First-principles data

Task: estimate the hybrid DFT (HSE06) result for PbPdF4 (I4/mcm).
Answer: unit-cell parameter a 5.938 Å and c-axis lattice parameter 10.85 Å
As measured, it has a = 5.873, c = 10.833 Å (KBrF4 type).

Q: What does HSE06+D3 give for a sheet of Hf2SnSe6 (P-31m) (1 layer)?
A: The E_vac − E_VBM is 6.38 eV.

Task: estimate the PET-OMat-S (machine-learned potential) result for Heusler GdPd2In.
Answer: V/N 20.1 Å³ per atom
Experimentally, it has a volume of 19.27 Å³/atom (diffraction).

Q: What does DFT (PBEsol) give for Ge substituting for Sn (site 2 of 2) in NbPd12Sn3 (P4/mmm) (1 in 6)?
A: The near-Fermi-level density of states (DOS, window half-width ≈ 0.4 eV) is 0.365 states/eV per atom.

Q: What does hybrid DFT (HSE06) give for YMo3WCu3O12 (R-3)?
A: The V/N is 11.0 Å³ per atom.

Task: estimate the PET-MAD-S 1.6 (machine-learned potential) result for orthorhombic W3S7O2 (#65).
Answer: G_VRH 58.44 GPa, isotropic Young's modulus in the Voigt–Reuss–Hill (VRH) scheme 147.0 GPa, highest Gamma-point phonon wavenumber of the calculated cell 757.1 cm^-1, Poisson's ratio (Voigt–Reuss–Hill average) 0.258, aggregate compressional wave velocity VP 6.233 km/s and transverse acoustic velocity vT in polycrystalline form 3.562 km/s

Q: What does HSE03 give for orthorhombic Sc3Mn2PdGe3(010) surface (#38) (16.9 Å film) (remark: not the ground state; doubtful: it includes the strain energy of another functional's geometry)?
A: The γ_surf is 1.64 J/m2.

Q: What does hybrid DFT (HSE06) give for tetragonal SrMgAlSn2 (#119)?
A: The near-Fermi-level density of states (DOS, window half-width ≈ 0.4 eV) is 0.320 states/eV per atom.